{"formula": "Sn₂InCo", "sg": "P4/nmm", "xc": "r²SCAN", "mean atomic volume [A^3/atom]": 21.5}
{"formula": "Cu2CrNb2S6", "sg": "P-3m1", "xc": "r²SCAN+rVV10", "mean atomic volume [A^3/atom]": 17.1}
{"formula": "RuIrTaSe6", "sg": "Pnma", "xc": "r²SCAN+rVV10", "mean atomic volume [A^3/atom]": 21.5}
{"formula": "Mo₂Te₃", "sg": "Cmcm", "xc": "r²SCAN+rVV10", "mean atomic volume [A^3/atom]": 25.4}
{"formula": "LuLa₃O₆", "sg": "Ia-3", "xc": "r²SCAN", "mean atomic volume [A^3/atom]": 17.2}
{"formula": "MgHfZn2", "sg": "P3m1", "xc": "r²SCAN", "mean atomic volume [A^3/atom]": 17.8}
{"formula": "RbNaMn2P2", "sg": "P4/nmm", "xc": "r²SCAN+rVV10", "mean atomic volume [A^3/atom]": 21.3}
{"formula": "Hf₂C", "sg": "R-3m", "xc": "r²SCAN", "mean atomic volume [A^3/atom]": 16.3}
{"formula": "Th₃P₂N₂", "sg": "R-3m", "xc": "r²SCAN", "mean atomic volume [A^3/atom]": 21.6}
{"formula": "AlV₂As₃", "sg": "Amm2", "xc": "r²SCAN+rVV10", "mean atomic volume [A^3/atom]": 18.5}
{"formula": "VCu₃O₆", "sg": "C2/c", "xc": "r²SCAN", "mean atomic volume [A^3/atom]": 12.3}
{"formula": "Ti₄GaSbO₁₂", "sg": "P2/m", "xc": "r²SCANh", "mean atomic volume [A^3/atom]": 10.5}
{"formula": "NbGaCoS₄", "sg": "P2/m", "xc": "r²SCAN+rVV10", "mean atomic volume [A^3/atom]": 17.1}
{"formula": "CoY₂Se₂F₄", "sg": "P6₃/mmc", "xc": "r²SCAN+rVV10", "mean atomic volume [A^3/atom]": 15.7}
{"formula": "BaZnSnSe4", "sg": "Fdd2", "xc": "r²SCAN", "mean atomic volume [A^3/atom]": 30.6}
{"formula": "SrTi3Ag5", "sg": "Pmma", "xc": "r²SCAN", "mean atomic volume [A^3/atom]": 20.2}
{"formula": "V₇Se₈", "sg": "P-3m1", "xc": "r²SCAN+D4", "mean atomic volume [A^3/atom]": 18.8}
{"formula": "FeSb₂O₄", "sg": "P4₂/mbc", "xc": "r²SCAN+U+rVV10", "mean atomic volume [A^3/atom]": 15.6, "lab value": "volume 15.58 Å³/atom (diffraction)"}
{"formula": "Zr₂N", "sg": "I4₁/amd", "case": "spin-restricted", "xc": "r²SCAN", "mean atomic volume [A^3/atom]": 16.4}
{"formula": "Mn5GaN2", "sg": "Cmcm", "xc": "r²SCAN", "mean atomic volume [A^3/atom]": 11.8}
{"formula": "V2RuAu", "sg": "I4/mmm", "xc": "r²SCAN", "mean atomic volume [A^3/atom]": 14.2}
{"formula": "Zn₃GeO₅", "sg": "Pmn2₁", "xc": "r²SCAN", "mean atomic volume [A^3/atom]": 12.8}
{"formula": "MgCa₂I₆", "sg": "P-31m", "xc": "r²SCAN", "mean atomic volume [A^3/atom]": 38.3}
{"formula": "SnAlMn₄Ge", "sg": "P4mm", "xc": "r²SCAN", "mean atomic volume [A^3/atom]": 15.8}
{"formula": "ZrRhTe₄", "sg": "P6₃/mmc", "xc": "r²SCAN+rVV10", "mean atomic volume [A^3/atom]": 27.9}
{"formula": "Al₄CoFe", "sg": "I4₁/amd", "xc": "r²SCAN", "mean atomic volume [A^3/atom]": 12.6}
{"formula": "Cu₂TaSrAs₃", "sg": "P222₁", "xc": "r²SCAN+rVV10", "mean atomic volume [A^3/atom]": 21.0}
{"formula": "V₂AlFeNi₂O₈", "sg": "C2/m", "xc": "r²SCAN+U", "mean atomic volume [A^3/atom]": 10.3}
{"formula": "CoNbTe2", "sg": "P21/c", "xc": "r²SCAN+rVV10", "mean atomic volume [A^3/atom]": 22.8, "lab value": "volume 22.37 Å³/atom (298 K, diffraction)"}
{"formula": "Sc₃S₄", "sg": "C2/m", "xc": "r²SCAN", "mean atomic volume [A^3/atom]": 20.6}
{"formula": "D019 trititanium aluminide", "xc": "r²SCAN", "mean atomic volume [A^3/atom]": 16.6, "lab value": "volume 16.72 Å³/atom (300 K, diffraction)"}
{"formula": "TiMn₃Te₄", "sg": "P-43m", "xc": "r²SCAN", "mean atomic volume [A^3/atom]": 32.2}